Simulation summary

When sinoite (N₂OSi₂) is calculated with DFT (r2SCAN), the bulk modulus is 136 GPa.
In experiments on SeSn (Pnma), the bulk modulus is 31 GPa (isothermal). We ran DFT (LDA) on rock-salt SeSn [Fm3̄m] and found that its bulk modulus is 60 GPa.
We ran PET-OMat-S (machine-learned potential) on rhombohedral ordered In₀.₈Al₀.₂Sb [R3m] and found that its bulk modulus is 41 GPa.
When monoclinic C₃Si₂Sn [Cm] is calculated with DFT-PBE, the bulk modulus is 175 GPa.
When hexagonal ordered KCd₀.₅Zn₀.₅Bi [P6̄m2] is calculated with DFT (r2SCAN), the bulk modulus is 21 GPa.
We ran PET-OMat-S (machine-learned potential) on Ta2NbMoP4 [Pm] and found that its bulk modulus is 170 GPa.
When Co3Ni2Si10 [C2/m] is calculated with DFT (LDA), the bulk modulus is 196 GPa.
We ran PBE+D3(BJ) on 1T-Se₂Ti [P3̄m1] and found that its bulk modulus is 45 GPa.
We ran SevenNet-l3i5 (machine-learned potential) on MgZnSi2O6 [R3] and found that its bulk modulus is 186 GPa.
When monoclinic B₃GaP₄ [Cm] is calculated with GFN1-xTB (tight binding), the bulk modulus is 123 GPa.
When orthorhombic silver selenide (Ag₂Se) [Cmce] is calculated with DFT (LDA), the bulk modulus is 82 GPa.
We ran DFT-PBEsol on trigonal barium cadmium phosphide (BaCd₂P₂) [P3̄m1] and found that its bulk modulus is 58 GPa.
When tetragonal Ir-Cu-Al compound IrCuAl₂ [P4/mmm] is calculated with DFT-PBE, the bulk modulus is 163 GPa.
When orthorhombic Mn-Pt-Pd compound Mn₂PtPd [Pmmm] is calculated with SevenNet-0 (machine-learned potential) (remark: not the ground state), the bulk modulus is 169 GPa.
When trigonal Au-Ni-Sn compound Au₅Ni₃Sn₈ [P3̄m1] is calculated with PET-OMat-S (machine-learned potential), the bulk modulus is 83 GPa.
In experiments on Si (Fd-3m), the bulk modulus is 98 GPa (diamond). We ran CHGNet 0.3.0 (machine-learned potential) on diamond cubic Si [Fd3̄m] and found that its bulk modulus is 70 GPa.